First-principles data

Within N12, As substituting for Sb (site 4 of 4) in Ga5Al2Sb7 (I-4m2) (1 in 14) (remark: doubtful: it includes the strain energy of another functional's geometry) is found to have a ΔE_sub of -0.22 eV.
A (110)-oriented surface of AlCuIrTi (F-43m) (8.5 Å thick) was studied in DFT-r2SCAN, where its mean nearest-neighbour distance equals 2.551 Å, its film thickness (nucleus to nucleus) equals 6.508 Å and its shortest nearest-neighbor distance equals 2.478 Å.
In experiments on Sb2S2Se (alloy, Pnma), the band gap is 1.42 eV (film, optical transmission). Within DFT-r2SCAN, Sb2S2Se (R-3m) is found to have a calculated max. energy gap near EF of 0.653 eV and a calculated gap between the highest occupied and lowest unoccupied levels of 0.653 eV.
Within DFT-PBEsol, a neutral vacancy on the Au sublattice in Au2RhY (P4/mmm) (32-site supercell) is found to have a density of states N(E) averaged over approximately EF ± 0.4 eV of 0.167 states/eV per atom.